Calculated properties

In the lab, Na2SiO3 (Cmc21) shows a volume of 12.58 Å³/atom (diffraction). When Na2SiO3 (Cmc2_1) is calculated with PBE+D3, the mean atomic volume is 12.8 A^3/atom.

As measured, TiS2 (P-3m1) has a formation enthalpy of -400.8 kJ/mol (298.15 K). We ran PBEsol on 1T-TiS2 and found that its heat of formation is -1.35 eV/atom.